Calculated properties

formula & symmetry & system & method & remark & result & measured \\
\hline
SiSSe & P2$_1$/c, No. 14 & +2% [001] uniaxial strain & r2SCAN+D3(BJ) & doubtful: two programs disagree under rev-vdW-DF2 & hole effective mass m$_h$* harmonically averaged over directions 1.821 m_0 & - \\
Co$_3$Fe$_2$Ni$_2$ & Imm2, No. 44 & P = 15 GPa & HSE06 & - & calculated bandgap 0.00 eV & - \\
Pb2HfZrO6 & P4/mmm & - & PBEsol & doubtful & conduction-band effective mass 0.26 m_0 & - \\
AlGaO3 & C2/c & - & r2SCANh & - & calculated bandgap 4.69 eV & AlGaO3 (alloy, R-3c): band gap = 6.45 eV (film, XPS energy-loss onset) \\
Cs3Li3As2 & R-3m & - & SCAN & - & calculated minimum direct band gap 1.871 eV & - \\
Li2CdGeSe3Te & Cm & - & PET-MAD-S 1.6 (machine-learned potential) & without LO-TO splitting & highest phonon wavenumber at q = 0 (without LO–TO splitting) 358 cm-1 & - \\
ordered Ga$_{0.625}$Al$_{0.375}$Te$_{0.125}$Se$_{0.875}$ & P3m1, No. 156 & (0001) biaxial strain, ε$_∥$ = -2.25%, ε$_⊥$ = 0 & rev-vdW-DF2 & - & calculated minimum direct band gap 0.462 eV & - \\
TiRhPtCu & Pmmm & at 6 GPa & r2SCAN+SOC & - & electronic density of states near the Fermi level (within about 0.2 eV) 0.197 states/eV per atom; average Fermi velocity 4.297 10⁵ m/s & - \\
Rh$_3$Zn$_2$Sb & P-3m1, No. 164 & -0.8% [11-20] uniaxial strain & r²SCAN & - & electronic density of states near the Fermi level (within about 0.2 eV) 0.422 states/eV per atom & - \\
Ca$_2$SiS$_4$ & P2$_1$/m, No. 11 & constrained to the Sr$_2$SiS$_4$ lattice & HSE06 & - & calculated minimum direct band gap 3.968 eV & - \\
Hf5RhRu4 & P4/mmm & - & MACE-MPA-0 (machine-learned potential) & - & bulk modulus B 185 GPa & - \\
C$_4$H$_8$N$_2$O$_4$ & C2/m, No. 12 & +1.2% [100]/[010] shear strain & rVV10 & doubtful & conduction-band effective mass 1.82 m_0 & - \\